Simulation summary

Experimentally, Ti (P63/mmc) has a volume of 17.64 Å³/atom (diffraction). We ran MACE-MPA-0 (machine-learned potential) on omega-phase Ti and found that its volume is 17.0 Å³ per atom.
We ran PBEsol on Mg substituting for Al ($\mathrm{Mg_{Al}}$) in ordered Sc$_{0.6}$Al$_{0.4}$N (R$\bar{3}$m, rhombohedral) (25% Mg) (remark: doubtful) and found that its net spin moment of the cell is 0.000 μB and its largest spin moment on one atom is 0.000 μB.
We ran PBEsol on neutral Al on the Ni site ($\mathrm{Al_{Ni}}$) in Al$_{5}$Ni$_{2}$ (C2/m, monoclinic) (28-atom cell) and found that its density of states within about 0.4 eV of the Fermi level is 0.336 states/eV per atom.
When a film, in (110) orientation, of NiHfSi (about 10 Å thick (on the ordered crystal's own axes)) is calculated with RPBE, the calculated band gap is 0.00 eV.
When the (11$\bar{2}$0) ordered Zr$_{0.25}$Ti$_{0.75}$N surface (R$\bar{3}$m, rhombohedral) (6.1 Å film) is calculated with PBE, the work function is 3.11 eV.
We ran PBEsol on In$_{4}$B$_{4}$N$_{4}$As$_{3}$P (P3m1, trigonal) and found that its formation energy is -0.12 eV per atom.
We ran PBEsol on Al substituting for Sn ($\mathrm{Al_{Sn}}$) in SnMoSi (P3$_{2}$12, trigonal) (1 in 9) and found that its substitution energy is -1.30 eV.
When Ge7C (P-43m) is calculated with PBE, the density of states within about 0.4 eV of the Fermi level is 0.129 states/eV per atom.
When the (11$\bar{2}$0) ZnCu$_{6}$ surface (R$\bar{3}$m, rhombohedral) (3.8 Å film) is calculated with PBEsol, the surface energy is 1.77 J/m².
When SnHfS$_{4}$ (I$\bar{4}$m2, tetragonal) is calculated with HSE06@PBE, the calculated band gap is 1.68 eV.
We ran r2SCAN on W substituting for Ta ($\mathrm{W_{Ta}}$) (6-fold site) in AlTa$_{3}$C$_{2}$ (P6$_{3}$/mmc, hexagonal) (16.7% W) and found that its density of states within about 0.4 eV of the Fermi level is 0.295 states/eV per atom.
When Mn substituting for Fe in rhombohedral BiFeO3 (R3c) (1 in 6) is calculated with PBE, the calculated widest gap near the Fermi level is 0.634 eV and the calculated gap between filled and empty levels is 0.143 eV.
In the lab, In2ZnSe4 (I-42m) shows a band gap of 1.82 eV (film, 293 K, optical absorption). When the (101) defect stannite In$_{2}$ZnSe$_{4}$ surface (I$\bar{4}$2m, tetragonal) (10.2 Å film) is calculated with r2SCAN, the calculated band gap is 1.44 eV.
In experiments on undoped GaP (F-43m), the band gap is 2.26 eV (approximate). We ran PBE0@PBE on As substituting for P in zinc-blende GaP (F-43m) (1 in 16) and found that its calculated widest gap near the Fermi level is 2.907 eV and its calculated gap between filled and empty levels is 2.907 eV.
When MoWReO$_{9}$ (P3m1, trigonal) is calculated with optB88-vdW, the formation energy is -2.15 eV per atom.
When a freestanding sheet of ordered GaSe$_{0.5}$S$_{0.5}$ (Cm, monoclinic) (4 layers) is calculated with PBE+D3(BJ) (remark: doubtful), the electron affinity is 3.77 eV.
In experiments on TaNO (P21/c), the band gap is 2.4 eV (powder, metal-loaded photocatalyst). When β-TaNO (P21/c) is calculated with HSEsol, the calculated band gap is 3.03 eV.
We ran PBEsol on a sheet of ScSbTe3 and found that its ionization energy is 5.23 eV.
In experiments on HfTiO4 (orthorhombic, Pbcn), the optical gap is 3.42 eV (film, annealed, indirect allowed transition, XPS Hf:Ti 0.38:0.62, optical absorption). We ran PBE0 on a neutral Ti vacancy in HfTiO4 (Pmc21) (24-atom cell) (remark: doubtful) and found that its calculated widest gap near the Fermi level is 2.701 eV.
When the (0001) rhombohedral Ni$_{3}$S$_{2}$ surface (9.3 Å film) is calculated with r2SCAN, the work function is 5.33 eV.
As measured, Zr2La2O7 (Fd-3m) has a volume of 14.26 Å³/atom (diffraction). When pyrochlore-type Zr$_{2}$La$_{2}$O$_{7}$ is calculated with SevenNet-l3i5 (machine-learned potential), the volume is 14.7 Å³ per atom.
When 2H-TaS$_{2}$ is calculated with LDA, the density of states within about 0.2 eV of the Fermi level is 0.771 states/eV per atom.
When Al substituting for Ge ($\mathrm{Al_{Ge}}$) (next to 6 Ag and 3 Sc) in AgScGe (P31m, trigonal) (1 in 18) is calculated with r2SCAN, the lattice constant a is 6.894 Å, the lattice constant c is 4.021 Å, the mean distance from the doped site to its 9 nearest neighbours is 2.720 Å and the change in volume per atom is 0.056 %.
In experiments on bulk AlLaO3 (perovskite, R-3c), the band gap is 5.6 eV. When the (11$\bar{2}$0) rhombohedral AlLaO$_{3}$ surface (10.7 Å film) is calculated with PBE0, the calculated smallest direct gap is 5.958 eV.
We ran LDA on As substituting for Ge (site 2 of 5) in SnGe (Imm2) (10% As) and found that its density of states within about 0.4 eV of the Fermi level is 0.198 states/eV per atom.
We ran r2SCAN on the (10$\bar{1}$1) T2-Al$_{2}$MgC$_{2}$ surface (P$\bar{3}$m1, trigonal) (10.5 Å film) and found that its electron affinity is 1.77 eV.
When N substituting for S (site 4 of 4) in MoSTe (P3m1) (25% N) is calculated with rVV10 (remark: doubtful), the net spin moment of the cell is 0.264 μB and the largest spin moment on one atom is 0.083 μB.
When a neutral vacant N site ($\mathrm{Va_{N}}$) (site 1 of 6) in Al$_{2}$Ga$_{3}$ScN$_{6}$ (Cm, monoclinic) (36-atom cell) is calculated with PBE (remark: doubtful: the moment doesn't fit the electron count, so bands are partly filled on this k-mesh), the net spin moment of the cell is 0.543 μB and the largest spin moment on one atom is 0.065 μB.
When the (11$\bar{2}$0) ZnCdSeTe surface (R3m, rhombohedral) (12.7 Å film) is calculated with PBE0+D3(BJ)-ATM, the ionization energy is 5.99 eV.
When MgGeCS (Pmm2) is calculated with r2SCAN, the lattice constant a is 3.345 Å, the lattice constant b is 3.635 Å and the lattice constant c is 5.496 Å.
We ran PBEsol on Ru4Al3Ge (Im-3m) and found that its density of states within about 0.4 eV of the Fermi level is 0.605 states/eV per atom.
We ran PBE0 on GaInAsP (Pmm2, orthorhombic) and found that its calculated widest gap near the Fermi level is 1.829 eV and its calculated gap between filled and empty levels is 1.829 eV.